First-principles data

Na<sub>2</sub>HgF<sub>4</sub> (001) (space group C2/m), 15.3 Å thick film by DFT (LDA) (remark: doubtful: it includes the strain energy of another functional's geometry) -> specific surface energy 0.41 J m⁻²
Y3PSb2 (space group I4/mmm), (100) surface, 6.3 Å film by HLE17 -> work function 4.48 eV
Cs<sub>2</sub>PdBi<sub>2</sub> (010) (space group Cmcm), 7.6 Å thick film by DFT-HSE06 -> computed smallest valence-to-conduction band gap at the same k-point 1.245 eV
Sc<sub>3</sub>Ti<sub>2</sub>N<sub>4</sub> (space group C2/m) by GAM -> DOS near E<sub>F</sub> (about ±0.4 eV) 0.396 states/eV per atom
La<sub>8</sub>P<sub>4</sub>S<sub>3</sub> (space group C2/m) by DFT (LDA) -> DOS near E<sub>F</sub> (about ±0.4 eV) 0.612 states/eV per atom
Nb<sub>4</sub>CoIr<sub>3</sub>Pb<sub>4</sub> (space group P-43m) by DFT-r2SCAN -> B<sub>0</sub> 166 GPa
LaGaO<sub>3</sub> (lanthanum gallium oxide) (space group Imma) by DFT-HSE06 -> computed E<sub>g</sub> 5.22 eV [experimental value: LaGaO3 (Pnma): band gap = 4.4 eV]
AlGaIn2Mg2O8 (space group Cm, #8) by DFT-PBEsol -> E<sub>form</sub> -2.26 eV per atom
Hf<sub>2</sub>TiSnTe<sub>8</sub> (space group P2/m) by SOGGA (remark: doubtful: it includes the strain energy of another functional's geometry) -> E<sub>form</sub> -0.56 eV per atom
Hf<sub>5</sub>Mn<sub>4</sub>Ga (110) (space group P4/mmm), 4.5 Å thick film by DFT-r2SCAN -> work function 4.25 eV
Al3Cu3NbTa (space group P4mm, tetragonal), Au-for-Cu substitution (next to 2 Al, 6 Cu, 2 Nb and 2 Ta), 1 in every 12 substituted by WC (remark: doubtful: it includes the strain energy of another functional's geometry) -> energy of substitution -0.12 eV
ferroelectric lithium metatantalate (space group R3c), Ga<sub>Ta</sub> defect, 25% Ga doping by r²SCAN+D3(BJ)-ATM -> M<sub>tot</sub> per cell 2 μB, maximum local spin moment 0.610 μB
In<sub>2</sub>ScAgPd<sub>2</sub> (space group I4mm) by OFR2 (remark: doubtful: it includes the strain energy of another functional's geometry) -> alloy formation enthalpy from the P4/mmm parent compounds In<sub>2</sub>ScPd<sub>3</sub> and In<sub>2</sub>ScAg<sub>3</sub> -6.352 meV/atom
SnZn<sub>2</sub>Sb<sub>2</sub> (100) (space group I4cm), 4.2 Å thick film by DFT-PBEsol (remark: doubtful) -> DOS near E<sub>F</sub> (about ±0.2 eV) 0.387 states/eV per atom
CdGeBr<sub>4</sub> (space group C2/m), two-dimensional (2D) nanosheet, 1 ML by HSE12s -> ionization potential 7.09 eV
MgNi2P2 (space group I4/mmm), (100) surface, 5.7 Å film by PBEsol+DMFT -> maximum PM-phase persistent d-shell moment 0.057 μB, largest unscreened (instantaneous) d-shell local moment 0.959 μB, quasiparticle mass enhancement 1.188
LaNi<sub>4</sub>Zn<sub>2</sub> (space group I4/mmm), v<sub>La</sub>[0] defect, 28-atom cell, μ<sub>i</sub> = μ<sub>i</sub>(pure element) by BEEF-vdW (remark: doubtful: it includes the strain energy of another functional's geometry) -> formation enthalpy 3.06 eV
BaMgSi (space group Pnma) by HISS+SOC -> computed E<sub>g</sub> 0.46 eV
Au<sub>3</sub>Ag<sub>2</sub> (space group P4/m), v<sub>Au</sub>[0] defect (next to 4 Ag and 8 Au), 30-atom cell, Au-rich growth conditions by DFT-PBEsol -> formation enthalpy 0.82 eV
SrCaRhGa (11-20) (space group R3m), 8.5 Å thick film by DFT-PBEsol -> specific surface energy 0.77 J m⁻²
Hf<sub>3</sub>Ta<sub>2</sub>NbC<sub>6</sub> (space group P3m1), Zr<sub>Hf</sub> defect (site 2 of 3), substituted fraction x = 1/9 by OFR2 -> DOS near E<sub>F</sub> (about ±0.4 eV) 0.255 states/eV per atom
B<sub>6</sub>P<sub>5</sub>Sb (space group Cm), Ge<sub>P</sub> defect (site 4 of 5), substituted fraction x = 1/10 by r²SCAN+rVV10 -> energy of substitution 1.88 eV
Ag<sub>14</sub>GaSn (space group Amm2), Ag<sub>i</sub>[0] defect, 32-atom cell, μ<sub>i</sub> = μ<sub>i</sub>(pure element) by DFT-HSE06 (remark: doubtful: it includes the strain energy of another functional's geometry) -> formation enthalpy 2.16 eV
RaAg<sub>2</sub>SnS<sub>4</sub> (010) (space group I222), 10.8 Å thick film by DFT-PBEsol -> conduction band minimum below the vacuum level 4.09 eV